First-principles data

crystal  space group  case  functional  remark  result  lab value
cubic ZrZn3  No. 221  -  DFT-r2SCAN  -  volume per atom 16.4 A^3/atom  -
MgSn3O4  I4mm  -  DFT (LDA)  doubtful: it includes the strain energy of another functional's geometry  E_f -1.76 eV/atom  -
monoclinic SnSi2C3  No. 8  -  WC  -  hole effective mass (harmonic mean over directions) 0.444 m₀  -
HfZr3C4  Pm-3m  -2% uniaxial strain along [111]  SevenNet-0 (machine-learned potential)  -  volume per atom 12.9 A^3/atom  -
trigonal Ge2InGaS5  No. 156  -  rev-vdW-DF2  -  D_calc 4.438 g cm⁻³; average nearest-neighbor distance 2.571 Å; a-axis length 3.749 Å; c 15.07 Å; mean distance between the S site and its first-shell neighbors 2.647 Å  -
SiO2  P6222  -2.4% uniaxial strain along [1-100]  non-SCC DFTB (tight binding)  -  volume per atom 12.9 A^3/atom  unstrained SiO2 (P6222): volume 13.23 Å³/atom (diffraction)
Sn6C5Ge  Cm  -  DFT-PBE  -  volume per atom 18.2 A^3/atom  -
zinc-blende gallium nitride  No. 216  -1.2% biaxial strain in the (110) plane  PET-OMat-S (machine-learned potential)  without LO-TO splitting  top zone-centre optical mode 532 1/cm  unstrained GaN (F-43m): highest zone-centre phonon 552 cm⁻¹
rhombohedral W4Nb  No. 166  -  DFT-PBEsol  -  D_calc 17.19 g cm⁻³; average nearest-neighbor distance 2.739 Å; a-axis length 4.489 Å; c 13.75 Å; ⟨d_NN⟩ (Nb site, 8-fold coordination) 2.756 Å  -
cubic strontium magnesium tungstate (Sr2MgWO6)  No. 225  at 2 GPa  HSE06@PBE  -  calculated minimum direct energy gap 4.731 eV  Sr2MgWO6 (I4/m) at ambient pressure: optical gap 3.6 eV (onset of absorption, approximate)
W4Te3S5  -  nanosheet, -1.5% biaxial strain in its plane  DFT-PBEsol  -  average nearest-neighbor distance 2.480 Å; thickness excluding van der Waals radii 3.499 Å; distance from tungsten to the closest atom in its first coordination shell 2.366 Å; maximum first-shell W–neighbour separation r_max 2.814 Å  -
rhombohedral YSc3InN5  No. 160  +2.25% shear strain between [1-100] and [0001]  DFT-PBEsol  -  E(ε) − E(0) 2.094 meV atom⁻¹; shearing stress 2.478 GPa  -